Computed values

| Crystal | Space group | Case | Method | Remark | Result | experiment |
|---|---|---|---|---|---|---|
| MnPtSe3S | Pm | parallel magnetic moments | rev-vdW-DF2 | - | a 5.277 Å; unit cell dimension b 3.614 Å; c lattice constant 6.249 Å; crystal density 7.231 g/cm³; nearest-neighbor distance averaged over all atoms 2.413 Å | - |
| pyrolusite (manganese(IV) oxide) | - | - | r2SCAN | - | a 4.383 Å; c lattice constant 2.861 Å; crystal density 5.252 g/cm³; nearest-neighbor distance averaged over all atoms 1.874 Å | a = 4.39, c = 2.87 Å (pyrolusite (β, rutile type)), density = 5 g/cm³ (pyrolusite (beta, rutile type), approximate value) |
| CCl2F2 (Freon 12) | Fdd2 | at p = 3 GPa | HSE06+D3 | - | a 9.729 Å; unit cell dimension b 14.15 Å; c lattice constant 4.817 Å; crystal density 2.422 g/cm³; nearest-neighbor distance averaged over all atoms 1.497 Å; shortest Cl–X distance (X in the first shell) 1.729 Å | CCl2F2 (Fdd2): a = 10.168, b = 14.964, c = 5.1 Å (1.5 K, powder neutron diffraction, on the paper's own axes) |
| Sr2HfS4 | Pbam | - | r2SCAN | - | a 7.340 Å; unit cell dimension b 11.94 Å; c lattice constant 3.987 Å; crystal density 4.581 g/cm³; nearest-neighbor distance averaged over all atoms 2.656 Å | - |
| GeF4 | I-43m | at 3 GPa | HSE06+D3 | doubtful: two programs disagree under rev-vdW-DF2 | a 5.139 Å; crystal density 3.638 g/cm³; nearest-neighbor distance averaged over all atoms 1.687 Å; shortest Ge–X distance (X in the first shell) 1.687 Å; d_max from Ge to its first coordination shell 1.687 Å; relative volume change -17.36 % | GeF4 (I-43m) at ambient pressure: density = 3.148 g/cm³ (solid); GeF4 (cubic, I-43m) at ambient pressure: a = 5.485 Å (213 K) |
| ordered Hf0.75Ti0.25Fe2 | R3m | (10-10) in-plane biaxial strain of +1.5% | PBEsol | doubtful | a 4.803 Å; c lattice constant 24.01 Å; crystal density 10.56 g/cm³; nearest-neighbor distance averaged over all atoms 2.535 Å; shortest Hf–X distance (X in the first shell) 2.796 Å; d_max from Hf to its first coordination shell 3.026 Å | - |
| Li3AsSSe3 | Cm | Cm order with 50% unlike pairs | r2SCAN | - | a 8.295 Å; unit cell dimension b 8.298 Å; c lattice constant 6.694 Å; crystal density 3.307 g/cm³; nearest-neighbor distance averaged over all atoms 2.336 Å | - |
| MgGa2SSe3 | P1 | uniaxially strained by -1% along [001] | HSE06 | - | a 5.702 Å; unit cell dimension b 5.750 Å; c lattice constant 6.598 Å; crystal density 4.147 g/cm³; nearest-neighbor distance averaged over all atoms 2.368 Å; d_max from Ga to its first coordination shell 2.419 Å | - |